According to GLLB-SC, Ruddlesden-Popper Sr2TiO4 in I4/mmm (at 10 GPa) has a calculated direct gap E_g,dir of 4.287 eV.
According to optB88-vdW, xenotime YPO₄ in I4₁/amd has a cell volume per atom of 12.0 Å³ per atom. Measurements on it find a volume of 11.94 Å³/atom (diffraction).
At the PBEsol level, Al (at 16 GPa) shows a cell volume per atom of 14.0 Å³ per atom. Experiment gives Al (Fm-3m) at ambient pressure a volume of 16.41 Å³/atom (diffraction).
At the LAK level, Ca₂NF in P3̄m1 shows a calculated bandgap of 1.61 eV.